Simulation summary

## Zr5Co2Pd [I4/mcm, No. 140]
r2SCAN results
maximum spin moment within an atomic sphere: 0.39 Bohr magnetons
energy by which the best altermagnetic configuration is favored over the best non-altermagnetic one: -0.6 meV per magnetic atom

## CoNiGe2 [Pmc21, No. 26]
r2SCAN results
maximum spin moment within an atomic sphere: 0.33 Bohr magnetons

## ZnMnGa4S8 [C2, No. 5]
r2SCAN results
maximum spin moment within an atomic sphere: 4.18 Bohr magnetons

## LiSrLa3FeO8 [Amm2]
r2SCAN+U results
maximum spin moment within an atomic sphere: 3.15 Bohr magnetons

## NiGaIO6 [P-31c, No. 163]
r2SCAN results
maximum spin moment within an atomic sphere: 1.70 Bohr magnetons
average spin splitting in the highest 1 eV of occupied states: 0.019 eV
avg. spin splitting (CBM to CBM + 1 eV): 0.029 eV
energy by which the best altermagnetic configuration is favored over the best non-altermagnetic one: 3.9 meV per magnetic atom

## WMo2Fe [Cmm2]
r2SCAN results
maximum spin moment within an atomic sphere: 2.70 Bohr magnetons

## MnPd3 [I4/mmm, No. 139]
r2SCAN results
maximum spin moment within an atomic sphere: 4.22 Bohr magnetons
experimental value: MnPd3 (long-period Cu3Au-type superlattice, I4/mmm): ordered moment 4.1 μB (powder, for Mn, neutron diffraction)

## Pd2MoO6 [P42/mnm, No. 136]
r2SCAN results
maximum spin moment within an atomic sphere: 0.36 Bohr magnetons

## CaMn6AlGe5 [Cm]
r2SCAN results
maximum spin moment within an atomic sphere: 3.48 Bohr magnetons

## Sr2MnPd3Sn4 [P-4m2, No. 115]
r2SCAN results
maximum spin moment within an atomic sphere: 4.01 Bohr magnetons

## Cs3Fe2S4 [Pnma, No. 62]
r2SCAN+rVV10 results
maximum spin moment within an atomic sphere: 3.36 Bohr magnetons
energy by which the best altermagnetic configuration is favored over the best non-altermagnetic one: -3.0 meV per magnetic atom

## PaAsTe [I4/mmm, No. 139]
r2SCAN+rVV10 results
maximum spin moment within an atomic sphere: 0.45 Bohr magnetons

## CuSbAsO6 [C2/c, No. 15]
r2SCAN+U results
maximum spin moment within an atomic sphere: 0.76 Bohr magnetons
energy by which the best altermagnetic configuration is favored over the best non-altermagnetic one: -0.6 meV per magnetic atom

## ZrFe2SiC [Cmcm, No. 63]
r2SCAN results
maximum spin moment within an atomic sphere: 1.78 Bohr magnetons
energy by which the best altermagnetic configuration is favored over the best non-altermagnetic one: -62 meV per magnetic atom

## Ti2CoPt2CuZn2 [P-4m2, No. 115]
r2SCAN results
maximum spin moment within an atomic sphere: 1.67 Bohr magnetons

## CuCrO2 [P63/mmc]
r2SCAN+U results
maximum spin moment within an atomic sphere: 2.44 Bohr magnetons
energy by which the best altermagnetic configuration is favored over the best non-altermagnetic one: -1.1 meV per magnetic atom
experimental value: CuCrO2 (R-3m): ordered moment 2.8 μB (for Cr, give or take 0.2, the largest moment of an elliptical helix, at 5 K, by neutron diffraction, on a single crystal)

## Rb4MnBr6 [R-3c]
r2SCAN+U+rVV10 results
maximum spin moment within an atomic sphere: 4.59 Bohr magnetons
average spin splitting in the highest 1 eV of occupied states: 0.003 eV
avg. spin splitting (CBM to CBM + 1 eV): 0.004 eV
energy by which the best altermagnetic configuration is favored over the best non-altermagnetic one: 0.0 meV per magnetic atom

## CrTeCl [P3m1]
r2SCAN+rVV10 results
maximum spin moment within an atomic sphere: 3.09 Bohr magnetons

## V2FeIr9 [P4/mmm]
r2SCAN results
maximum spin moment within an atomic sphere: 3.35 Bohr magnetons

## Cs2RuBr2Cl4 [I4/mmm, No. 139]
r2SCAN+rVV10 results
maximum spin moment within an atomic sphere: 1.36 Bohr magnetons

## LiBa3Ru2O9 [Cmcm]
r2SCAN results
maximum spin moment within an atomic sphere: 1.13 Bohr magnetons
energy by which the best altermagnetic configuration is favored over the best non-altermagnetic one: -46 meV per magnetic atom

## CsAgCoCl4 [P21/m]
r2SCAN+U+rVV10 results
maximum spin moment within an atomic sphere: 2.55 Bohr magnetons

## Ti3VIn2 [Cmmm, No. 65]
r2SCAN results
maximum spin moment within an atomic sphere: 1.92 Bohr magnetons

## Ba3ZnW2O9 [C2, No. 5]
r2SCAN+U results
maximum spin moment within an atomic sphere: 0.39 Bohr magnetons
energy by which the best altermagnetic configuration is favored over the best non-altermagnetic one: -28 meV per magnetic atom

## AgRhO3 [Pmma, No. 51]
r2SCAN results
maximum spin moment within an atomic sphere: 0.29 Bohr magnetons

## Gd4B4O11F2 [C2/c, No. 15]
r2SCAN results
maximum spin moment within an atomic sphere: 6.89 Bohr magnetons
energy by which the best altermagnetic configuration is favored over the best non-altermagnetic one: -0.1 meV per magnetic atom

## Pu2Pd2In [P4/mbm, No. 127]
r2SCAN results
maximum spin moment within an atomic sphere: 4.90 Bohr magnetons
energy by which the best altermagnetic configuration is favored over the best non-altermagnetic one: -36 meV per magnetic atom

## Lu2Fe12P7 [P-6]
r2SCAN results
maximum spin moment within an atomic sphere: 2.70 Bohr magnetons

## MnIr3 [Cmmm]
r2SCAN results
maximum spin moment within an atomic sphere: 3.61 Bohr magnetons

## SrIrO4 [Pbcm]
r2SCAN results
maximum spin moment within an atomic sphere: 0.85 Bohr magnetons
energy by which the best altermagnetic configuration is favored over the best non-altermagnetic one: -18 meV per magnetic atom

## IrOCl3 [P42/mnm, No. 136]
r2SCAN+rVV10 results
maximum spin moment within an atomic sphere: 0.13 Bohr magnetons

## Ti2Fe2IrPdAl2 [P-4m2]
r2SCAN results
maximum spin moment within an atomic sphere: 1.49 Bohr magnetons